Computed values

| Formula | Space group | Case | Method | Remark | Result | measured |
|---|---|---|---|---|---|---|
| tetragonal RbMgTlF4 | #107 | - | rev-vdW-DF2 | - | volume 16.8 Å³ per atom | - |
| L12 TiPt3 | Pm-3m | -1% uniaxial strain along [111] | DFT (PBEsol) | - | lowest optical phonon at the zone centre (negative if imaginary) 104.0 cm⁻¹ | - |
| trigonal ScGeTe3 | #162 | - | rVV10 | - | theoretical smallest direct gap 0.689 eV | - |
| tetragonal GePbCSn | #115 | - | MACE-MPA-0 (machine-learned potential) | without LO-TO splitting | highest zone-center phonon 392 cm⁻¹ | - |
| orthorhombic InS | #58 | - | r2SCAN50 | - | theoretical band gap 4.96 eV | band gap 1.9 eV (single crystal, 300 K, optical measurements) |
| tetragonal LaAuO | #129 | - | DFT (PBEsol) | doubtful: the gap is so narrow that the bands may be crossed or inverted | theoretical band gap 0.14 eV | - |
| trigonal Li2BaSrAs2 | #164 | - | hybrid DFT (HSE06) | - | theoretical band gap 1.57 eV | - |
| monoclinic Sr4Mg2Sb3As | #8 | - | LAK | - | theoretical smallest direct gap 1.565 eV | - |
| trigonal RbScSbH | #156 | - | DFT (PBEsol) | - | theoretical band gap 1.73 eV | - |
| tetragonal ZnV2Ga4 | #139 | - | PBEsol+SOC | - | density of states within about 0.2 eV of the Fermi level 0.487 states/eV per atom | - |
| monoclinic Au2Br3Cl | #6 | - | HSE06+D3(BJ) | - | volume 27.1 Å³ per atom | - |
| orthorhombic Rb2CuBi | #63 | - | DFT-LDA | - | theoretical band gap 0.49 eV | - |
| monoclinic Sn2S3 | #12 | - | hybrid DFT (HSE06) | - | density of states within about 0.4 eV of the Fermi level 0.315 states/eV per atom | - |
| tetragonal SrCuPb | #109 | cell parameters taken from SrCuGe | hybrid DFT (HSE06) | - | theoretical band gap 0.00 eV | - |
| cubic Sc4PSe3 | #221 | +1% equibiaxial strain in (111) | DFT (PBEsol) | doubtful | density of states within about 0.2 eV of the Fermi level 0.474 states/eV per atom | - |
| triclinic Ge3Se4O2 | #1 | - | r2SCAN-L | - | volume 23.4 Å³ per atom | - |
| L12 CrPd3 | - | -0.5% [001] uniaxial strain | r2SCAN+rVV10 | - | density of states within about 0.4 eV of the Fermi level 1.091 states/eV per atom; largest spin moment on one atom 3.533 μB; energy relative to the unstrained cell 0.110 meV/atom; uniaxial stress, positive in tension -0.510 GPa | - |
| trigonal MgPd3Ag2 | #164 | - | MS0 | - | volume 15.6 Å³ per atom | - |
| monoclinic InGa2AlAsSb3 | #8 | - | hybrid DFT (HSE06) | - | theoretical band gap 0.97 eV | - |
| monoclinic GaPS2Se2 | #5 | cell parameters taken from InPS2Se2 | DFT (PBEsol) | - | static dielectric constant 9.4 | - |
| rhombohedral Nb2WB6 | #166 | cell parameters taken from Mo2WB6 | DFT (r2SCAN) | - | mean distance to the nearest neighbour 1.952 Å; mean distance from the Nb site to its 12 nearest neighbours 2.407 Å | - |
| orthorhombic Bi4Se3O4 | #38 | -3.6% equibiaxial strain in (010) | hybrid DFT (HSE06) | without LO-TO splitting | highest zone-center phonon 438 cm⁻¹ | - |
| rhombohedral InGa4P5 | #160 | -2% [0001] uniaxial strain | DFT (PBEsol) | doubtful | mean electronic relative permittivity 10.80; long-wavelength refractive index (mean over directions) 3.286 | - |
| trigonal TiTaHfRu3 | #156 | - | optB86b-vdW | - | volume 15.6 Å³ per atom | - |